Computed values

compound, space group, case, theory, remark, theoretical E_gap [eV], measured
YRuGa, P-6m2, -, BEEF-vdW, -, 0.0, -
ilmenite-type ZnSnO3, R-3, +3% biaxial strain in the (0001) plane, DD-r2SCANH, -, 3.8, "unstrained ZnSnO3 (R-3): optical gap = 3.7 eV (at an unstated temperature, by optical absorption)"
TaNi3, Pm-3m, -, HSE12, -, 0.0, -
Sc2SSe2, Immm, "+3% biaxial strain in the (001) plane, other dimensions held", HSE06, -, 1.6, -
Bi4SOSe2Cl4, Cm, +1.5% uniaxial strain along [001], HSE06+D3(BJ), -, 2.1, -
Hf4S5Se3, Pm, -, optB88-vdW, -, 0.7, -
LiCa2AgBr6, R3, "+4.5% uniaxial strain along [1-100], other dimensions held", HSE06, -, 4.5, -
Mg2AsH, R-3m, fixed Mg2PH cell, TM, -, 1.4, -
zircon-type ZrSiO4, -, -, LC-ωPBE, -, 12.3, band gap = 7.1 eV (estimate from synchrotron-excited luminescence spectra)
NaTlS, P4/nmm, fixed AgTlS cell, vdW-DF2, -, 1.5, -
magnesium silicide, P4/nmm, -, LAK, -, 0.0, Mg2Si (Fm-3m): band gap = 0.77 eV (extrapolated to 0 K)
ZrWSe3Te, P3m1, -, HSE06, doubtful: a label or description may not fit the structure that was computed, 0.0, -
MgYZn2Ga, I-4m2, -, HSEsol, -, 0.0, -
ordered Ba1.5Sr0.5AuO2Cl, Cm, -, DD-r2SCANH+SOC, -, 4.6, -
TiMnGa, I4mm, on the lattice of VMnGa, HSE06, doubtful: the gap is so narrow that the bands may be crossed or inverted, 0.1, -
TiV2RuN4, P-3m1, -, PBEsol, -, 0.0, -
ordered In0.4Ga0.2Al0.4P, I-4m2, -, GW (G₀W₀@HSE06), -, 2.3, -
ordered YHf0.5Ti0.5NO2, C2, -, mBEEF, -, 2.5, -
MgAg2SnS4, P-42m, (001) in-plane biaxial strain of -3%, r2SCAN+D3(BJ)-ATM, -, 1.0, -
MoCuAl, Fmmm, on the lattice of RuCuAl, optPBE-vdW, -, 0.0, -
TlCdPCl6, P312, -, LDA, -, 2.2, -
ordered In0.5Al0.5P0.25As0.75, R3m, -, GAM, -, 0.4, -
carbon ditelluride, Pa-3, -, r2SCAN-L, -, 1.4, -
MnPt3Ga2, P-3m1, -, LDA, not the ground state, 0.0, -